| Formula | Symmetry | Case | Method | Remark | Result | measured |
|---|---|---|---|---|---|---|
| HfFe2 | Fd-3m | - | r²SCAN | - | net spin moment 1.23 μB per atom | saturation moment per atom = 1.12 μB (4.2 K, saturation magnetization) |
| Mn3Ga | Pm-3m | - | revTPSS | - | formation energy per atom -0.04 eV/atom | - |
| SrMgHg2In2 | P-3m1 | using the SrMgAg2In2 cell parameters | GGA-PBEsol | - | mean density of states in a window of roughly ±0.2 eV centred on EF 0.358 states/eV per atom | - |
| sodium carbonate | P63/mmc | - | HSE | - | mean atomic volume 12.3 Å3/atom | Na2CO3 (C2/m): volume = 11.52 Å³/atom (diffraction) |
| Fe5PbAl4 | P4/mmm | - | OFR2 | - | net spin moment 0.62 μB per atom | - |
| C2H6O2S | Cmcm | - | rVV10 | - | electron effective mass 0.62 m0 | - |
| Cu7Ag2 | P-31m | - | GGA-PBEsol | - | formation energy per atom 0.09 eV/atom | - |
| Hf2SnGeO8 | Pmmn | - | vdW-DF-cx | doubtful: it includes the strain energy of another functional's geometry | formation energy per atom -2.62 eV/atom | - |